Simulation summary

PET-MAD-S 1.6 (machine-learned potential) predicts that tetragonal Sc2PCl3 (P4/mmm) has a C44 of 24.71 GPa. CHGNet 0.3.0 (machine-learned potential) predicts that SnGe (F-43m) (+0.5% uniaxial strain along [111]) has a V/N of 30.4 Å3/atom. DFT-PBE gives tetragonal zinc bismuth oxide (ZnBi2O6) (P4_2/mnm) a V/N of 13.5 Å3/atom. In experiments on unstrained TiO2 (anatase, I41/amd), the hole mass is 0.8 m_e. GFN1-xTB (tight binding) predicts that rutile TiO2 (P42/mnm) (+1.5% shear strain between [100] and [001]) has a harmonic average of the effective mass of holes over crystal directions of 0.855 m₀, a strain energy of 0.669 meV atom⁻¹ and a stress in shear of 1.535 GPa. DFT-PBEsol gives a two-dimensional crystal of NbPtS2Se2 an electron work function of 5.01 eV. DFT-PBEsol gives MgHgH3F (Amm2) (at 8 GPa) a calculated energy band gap of 0.19 eV. GW (G₀W₀@PBE) gives B2NP (Cmm2) a calculated energy band gap of 1.53 eV. PET-OMat-S+D3(BJ) (machine-learned potential) predicts that orthorhombic GeSi2O6 (C222) (-1.5% biaxial strain parallel to (001)) has a strain energy of 2.275 meV atom⁻¹ and an avg. in-plane stress (+ = tension) of -1.656 GPa. Experiment gives Cs2SnCl6 (Fm-3m) a volume of 30.77 Å³/atom (diffraction). DFT (LDA) predicts that vacancy-ordered double perovskite cesium hexachlorostannate has a V/N of 28.0 Å3/atom. r2SCAN+D3(BJ) predicts that orthorhombic AlB3N4 (Imm2) has a unit cell dimension a of 2.631 Å, a cell parameter along the b axis of 13.36 Å, a c-axis length of 4.689 Å, a D_calc of 2.326 g/cm³ and a ⟨dNN⟩ of 1.495 Å. PBE+D3(BJ) gives In2Sb2SeTe5 (Pm) an In-site bond length averaged over the 6 nearest neighbours of 2.963 Å. PBE+D3(BJ) gives monoclinic ordered Hf0.5Zr0.5Se2 (C2/m) a D_calc of 6.690 g/cm³, a ⟨dNN⟩ of 2.671 Å, a unit cell dimension a of 13.71 Å, a cell parameter along the b axis of 3.724 Å, a c-axis length of 6.449 Å and a lattice parameter β (conventional cell) of 118.0 degrees.